When Y₂FeAu [P4/mmm, No. 123] (+0.75% isotropic strain within the (001) plane) is calculated with PBEsol (remark: doubtful), the net magnetic moment μ is 0.28 μB/atom.
When Fe2NiPd [P4/mmm] is calculated with LDA, the net magnetic moment μ is 1.59 μB/atom.
When Co₄NiCu₃ [R3̄m, No. 166] (under 7.5 GPa) is calculated with MS1, the net magnetic moment μ is 0.91 μB/atom.
When Y4V3GaO12 [P-1] is calculated with PBEsol, the net magnetic moment μ is 0.30 μB/atom.
We ran LDA on MnIrPt₆ [I4/mmm, No. 139] and found that its net magnetic moment μ is 0.00 μB/atom.
When Y2FeO4 [I4/mmm] is calculated with WC, the net magnetic moment μ is 0.41 μB/atom.
We ran r2SCAN on MgMnPd₆ [I4mm, No. 107] and found that its net magnetic moment μ is 0.66 μB/atom.
When MoVPt₂Te₈ [P2, No. 3] is calculated with r²SCAN+rVV10 (remark: doubtful), the net magnetic moment μ is 0.04 μB/atom.
We ran PBEsol on V3As2 [P4/m] and found that its net magnetic moment μ is 0.14 μB/atom.
When VCu8 [I4/mmm] is calculated with HSE06 (remark: not the ground state), the net magnetic moment μ is 0.34 μB/atom.
When SbNiF₆ [R3̄, No. 148] (under 3 GPa) is calculated with BLYP+SOC, the net magnetic moment μ is 0.15 μB/atom.
We ran PBEsol on Ca₂FeCuO₄ [Cmmm, No. 65] and found that its net magnetic moment μ is 0.39 μB/atom.
We ran rev-vdW-DF2 on TiAg [Imma] and found that its net magnetic moment μ is 0.21 μB/atom.
When Hf₂TaFe₄Ge₄ [Immm, No. 71] is calculated with PBEsol, the net magnetic moment μ is 0.35 μB/atom.
We ran PBEsol on Rb2ReCl6 [Fm-3m] (on the lattice of K2ReCl6) and found that its net magnetic moment μ is 0.33 μB/atom.
We ran LDA (VWN) on MnFe₂Si [P4/mmm, No. 123] (↑↑ spin arrangement) and found that its net magnetic moment μ is 0.75 μB/atom. Experimentally, MnFe2Si (Fm-3m) has a saturation moment per atom of 0.4625 μB (2 K, spontaneous magnetization).
We ran PBEsol on Co₂Ni₂AlSn [Pmc2₁, No. 26] and found that its net magnetic moment μ is 0.32 μB/atom.
We ran PBEsol on TiRhCoGe [R3m, No. 160] ((0001) biaxial strain, ε_∥ = +1.6%, ε_⊥ = 0) and found that its net magnetic moment μ is 0.00 μB/atom.
When V3GaO8 [Cm] (spins ferromagnetic) is calculated with SCAN, the net magnetic moment μ is 0.17 μB/atom.
When Fe₂Pt [C2/m, No. 12] is calculated with PBEsol, the net magnetic moment μ is 1.93 μB/atom.
When Ti₂Cu₄Ni₂B [I4/mmm, No. 139] (using the Ti₂Rh₄Ni₂B cell parameters) is calculated with HSE06, the net magnetic moment μ is 0.46 μB/atom.
We ran optB88-vdW on LiY₂RuO₆ [P2₁/c, No. 14] and found that its net magnetic moment μ is 0.30 μB/atom.
When Re₃Se₂Te₄ [P6̄m2, No. 187] is calculated with HSE12, the net magnetic moment μ is 0.23 μB/atom.
We ran BEEF-vdW on MnCo2Zn3 [Cmmm] and found that its net magnetic moment μ is 0.90 μB/atom.